Computed values

RbCdBiBr6 (space group P312) by DFT (LDA) (remark: doubtful: it relaxed to a cell whose proportions differ from the given one's by over 8%) => V/N 34 Å3/atom
ordered AlSb₀.₅P₀.₅ (space group I4̄2d), at 0.5 GPa by DFT (r2SCAN) => V/N 26 Å3/atom
LaCuS₂ (space group P6₃/mmc) by AM05 => V/N 29 Å3/atom [experiment: LaCuS2 (P21/c): volume = 20.70 Å³/atom (diffraction)]
MoP₂ (space group Cmc2₁) by SG4 => V/N 14 Å3/atom
SmInTe₂ (space group R3̄m) by DFT-PBEsol => V/N 32 Å3/atom
Sc₅GeSeS₄ (space group C2/m), +2.4% biaxial strain in the (010) plane by DFT (r2SCAN) => V/N 21 Å3/atom
CdPb4S4Se (space group R3m) by hybrid DFT (HSE06) => V/N 26 Å3/atom
Al₂In₂SbTe₃ (space group Imm2) by DFT-PBEsol => V/N 26 Å3/atom
CuTe₅ (space group Cmmm) by DFT-PBEsol => V/N 28 Å3/atom
Sc5Mn4Pd (space group P4/mmm) by DFT-PBEsol => V/N 16 Å3/atom
MgCu2SiSe4 (space group Pmn21), +0.5% uniaxial strain along [010] by DFT (r2SCAN) => V/N 22 Å3/atom [experiment: unstrained MgCu2SiSe4 (Pmn21): volume = 21.98 Å³/atom (293 K, diffraction)]
Y2SnGeO7 (space group Cm) by hybrid DFT (HSE06) => V/N 15 Å3/atom
Ta₂TiNb₁₂ (space group I4/m) by DFT-PBEsol => V/N 17 Å3/atom
Rh₂Al₃ (space group P3̄m1) by DFT-PBEsol => V/N 15 Å3/atom
IrCuC₄ (space group Cmmm) by SevenNet-l3i5 (machine-learned potential) => V/N 11 Å3/atom
Ag₂CdBr₂I₂ (space group P1) by hybrid DFT (HSE06) => V/N 37 Å3/atom